Computed values

Compound & Space group & System & Theory & Remark & Result & observed \\
\hline
Mg$_2$TeH$_2$ & I4/mmm, tetragonal & - & DFT-PBEsol & without LO-TO splitting & highest Γ-point phonon frequency 1065 cm^-1 & - \\
AgSrSi & P6$_3$/mmc, hexagonal & at the lattice parameters of SrCuSi & DFT (LDA) & doubtful: the average over energy may be far from the value at the Fermi level itself, and can even change the other way & electronic density of states near the Fermi level (within about 0.2 eV) 0.526 states/eV per atom & - \\
Ti$_4$PAsBiSb & P2/m, monoclinic & biaxially strained by -1.5% in the (001) plane & HISS+SOC & - & electronic density of states near the Fermi level (within about 0.2 eV) 0.372 states/eV per atom; strain energy 5.146 meV/atom; mean in-plane stress σ$_∥$ (positive = tensile) -2.937 GPa & - \\
Be2Si2PSb3 & C2 & - & DFT-HSE06 & - & theoretical E$_g$ 1.07 eV & - \\
Ga$_2$TeSe & P$\bar{6}$m2, hexagonal & -1.2% strain applied along the [11$\bar{2}$0] axis & HSE06+D3 & - & lowest optical phonon frequency at Γ (imaginary shown as negative) 15.60 cm^-1 & - \\
Ru$_4$Nb$_5$Hf$_3$ & I4/mmm, tetragonal & -1% strain applied along the [001] axis & DFT-r2SCAN & without LO-TO splitting & highest Γ-point phonon frequency 234 cm^-1 & - \\
CdBeO$_2$ & I$\bar{4}$2d, tetragonal & at 12 GPa & DFT-PBEsol & - & theoretical E$_g$ 1.64 eV & - \\
LaF$_2$Cl & R$\bar{3}$m, rhombohedral & - & HSE06+D3 & - & theoretical E$_g$ 7.32 eV & - \\
yttrium platinum borocarbide & I4/mmm, tetragonal & - & PET-OMat-S (machine-learned potential) & - & lowest optical phonon frequency at Γ (imaginary shown as negative) 62.66 cm^-1 & - \\
Zn$_3$Hg$_2$S$_5$ & R3m, rhombohedral & - & PET-OMat-S (machine-learned potential) & - & ΔH$_f$ -0.50 eV/atom & - \\
MgCd3S2Te2 & Amm2 & - & PET-MAD-S 1.6 (machine-learned potential) & - & bulk modulus B$_0$ 46 GPa & - \\
nickel monosilicide & Pmmn, orthorhombic & [010]–[100] shear strain: +1.5% & PET-MAD-S 1.6 (machine-learned potential) & - & lowest optical phonon frequency at Γ (imaginary shown as negative) 178.0 cm^-1 & - \\
InTlSe$_2$O$_6$F$_2$ & Pm, monoclinic & - & DFT-PBEsol & - & mean clamped-ion dielectric constant 3.816; n$_∞$ (orientational average) 1.953 & - \\
GaZnAgTi & Pmmm, orthorhombic & - & DFT-PBEsol & - & volume 15.4 Å³ per atom & - \\
TaMoIr10 & C2/m & - & r2SCAN+rVV10 & doubtful: it includes the strain energy of another functional's geometry & energy of mixing ΔE$_{mix}$ (reference states: MoIr$_5$ and TaIr$_5$, both in space group Cmmm) -0.613 meV/atom & - \\
Al$_3$Au$_2$Sr & P6/mmm, hexagonal & - & DFT-r2SCAN & - & ΔH$_f$ -0.59 eV/atom & - \\
ZrNb3C3 & R3m & at 4.5 GPa & DFT-HSE06 & - & volume 12.6 Å³ per atom & - \\
SnCu$_2$La$_2$ & Cmmm, orthorhombic & - & DFT-r2SCAN & - & bulk modulus B$_0$ 64 GPa & - \\
In$_3$BP$_3$As & Amm2, orthorhombic & - & PET-MAD-S 1.6 (machine-learned potential) & - & lowest optical phonon frequency at Γ (imaginary shown as negative) 53.09 cm^-1; direction-averaged lattice contribution to the thermal conductivity at 300 K 11.41 W m⁻¹ K⁻¹; average lattice thermal conductivity of the isotopically pure crystal at 300 K 11.44 W m⁻¹ K⁻¹ & - \\
NbSc$_2$LiO$_6$ & R3, rhombohedral & - & MACE-MPA-0 (machine-learned potential) & - & second-order elastic constant C$_{44}$ 50.59 GPa; VRH Poisson's ratio 0.239; longitudinal acoustic velocity (polycrystalline average) 6.554 km s⁻¹; polycrystalline transverse sound velocity 3.839 km s⁻¹; Debye temperature from elastic constants 553.3 K & - \\
Zn$_3$Si & Pmmm, orthorhombic & - & DFT (LDA) & doubtful: it includes the strain energy of another functional's geometry & ΔH$_f$ 0.17 eV/atom & - \\
Cu$_2$BaSe$_2$ & P$\bar{3}$m1, trigonal & at the lattice parameters of SrCu$_2$Se$_2$ & HISS+SOC & without LO-TO splitting & highest Γ-point phonon frequency 207 cm^-1 & - \\
ZrCa$_6$S$_8$ & Fm$\bar{3}$m, cubic & - & DFT-r2SCAN & - & theoretical E$_g$ 2.47 eV & - \\
BaSrBiVO6 & R3 & on the lattice of BaSrBiSbO6 & LC-ωPBE & - & lowest optical phonon frequency at Γ (imaginary shown as negative) 97.61 cm^-1 & - \\
AlHf$_4$PC$_2$ & P$\bar{6}$m2, hexagonal & - & DFT-r2SCAN & - & ΔH$_f$ -1.01 eV/atom & - \\
chalcopyrite ZnGeSb$_2$ & - & biaxially strained by +1.5% in the (001) plane & DFT-r2SCAN & - & lattice constant a 6.210 Å; c 12.00 Å; D$_{calc}$ 5.477 g/cm3; average nearest-neighbor distance ⟨d$_{NN}$⟩ 2.654 Å; shortest Ge nearest-neighbour distance 2.670 Å; d$_{max}$ from Ge to its first coordination shell 2.670 Å & - \\
WMo$_2$Ta$_3$B$_6$ & C2, monoclinic & - & rev-vdW-DF2 & doubtful: it includes the strain energy of another functional's geometry & ΔH$_f$ -0.65 eV/atom & - \\
Zn$_3$Hg$_3$Mg$_2$S$_8$ & P3m1, trigonal & - & DFT-HSE06 & - & theoretical E$_g$ 1.44 eV & - \\
dimanganese nitride & P6$_3$/mmc, hexagonal & biaxially strained by +3.6% in the (0001) plane & DFT (LDA) & - & theoretical E$_g$ 0.00 eV & - \\
AlGaB$_2$Sb$_4$ & Pmm2, orthorhombic & biaxially strained by +3% in the (001) plane, cell otherwise fixed & AM05 & - & strain energy 19.00 meV/atom; mean in-plane stress σ$_∥$ (positive = tensile) 4.144 GPa & - \\
2H-tungsten(IV) selenide & - & [1$\bar{1}$00]–[11$\bar{2}$0] shear strain: +4.5% & DD-RSH-CAM+SOC & - & theoretical smallest direct gap 1.775 eV & unstrained WSe2 (P63/mmc): smallest direct gap = 1.69 eV (0 K, reflectance of the A exciton) \\
MnAl2Te4 & I-42m & - & DFT-PBEsol & - & magnetization M 0.00 μB per atom & - \\